Simulation summary

Formula; Space group; Case; Method; Remark; Result; expt.
BaSrZrTiO6; Pmmm; -; DFT (PBE); doubtful; hole conductivity effective mass (directional harmonic mean) 1.342 m0; -
ordered Hf0.75Zr0.25O2; Pmm2; -; DFT (PBE); -; "calculated widest gap in the density of states around EF 4.564 eV; calculated energy separation between the highest filled and lowest empty states 4.564 eV"; -
ordered MnGa0.5Al0.5; Pmmm; (110)-oriented surface, film 8.7 angstroms in thickness; PW91; -; electron work function 4.41 eV; -
zinc-blende ZnS; F-43m; -; PET-OMAD-S+D3(BJ) (machine-learned potential); -; volume per atom 18.7 Å^3/atom; volume 19.84 Å³/atom (diffraction)